Calculated properties

| formula | symmetry | case | experiment | theory | remark | result |
|---|---|---|---|---|---|---|
| NbP | I41md | neutral Nb vacancy, 36-atom cell, P-rich | - | DFT-r2SCAN | doubtful | defect formation energy 2.48 eV |
| As2Ga3P(100) surface | No. 44 | d_slab = 7.9 Å | - | DFT-PBEsol | - | mean nearest-neighbor separation 2.369 Å; extent of the slab's atomic coordinates along the surface normal 6.502 Å; shortest interatomic distance 2.324 Å |
| LiNZn(110) surface | No. 216 | d_slab = 10.3 Å | bulk LiNZn (F-43m): band gap = 1.98 eV (photoacoustic spectroscopy) | HSE06@PBE | - | computed smallest valence-to-conduction band gap at the same k-point 1.687 eV |
| HfNiSi4Ti2 | No. 6 | - | - | DFT-r2SCAN | - | volume per atom 15.2 A^3/atom |